r²SCAN+U run on tetragonal Mn1 O2 (P4₂/m, no. 84) (remark: without LO-TO splitting) finished: top zone-centre optical mode = 800 cm-1; vs observed: Mn1 O2 (lambda, delithiated spinel, Fd-3m): highest zone-centre phonon 640 cm⁻¹ (powder, ex situ Raman mapping)
r2SCAN run on tetragonal Ba2 F2 Se2 Zn1 (P-4m2, no. 115) (remark: without LO-TO splitting) finished: top zone-centre optical mode = 288 cm-1
r²SCAN+rVV10 run on Ca4AsNTe (Cmcm) (remark: without LO-TO splitting) finished: top zone-centre optical mode = 498 cm-1
r2SCAN run on triclinic Al1 Li1 Mo2 O8 (P-1, no. 2) (remark: without LO-TO splitting) finished: top zone-centre optical mode = 1002 cm-1